C in Fd-3m, (111) surface, 10.3 Å film, hydrogen-capped; HSE06; CBM depth below vacuum: 0.8 eV
SnGeS₂ in #26, atomically thin sheet, 1 ML; rev-vdW-DF2 (remark: doubtful); CBM depth below vacuum: 3.3 eV
1T-SnSSe, atomically thin sheet, 2-layer stack; LDA (remark: doubtful); CBM depth below vacuum: 5.4 eV
alpha-gallium nitride(101̄0) surface, film 11.2 angstroms in thickness; PBE+D3; CBM depth below vacuum: 4.0 eV; vs experiment: electron affinity = 4.06 eV ((10-10) face, scanning tunnelling spectroscopy in vacuum)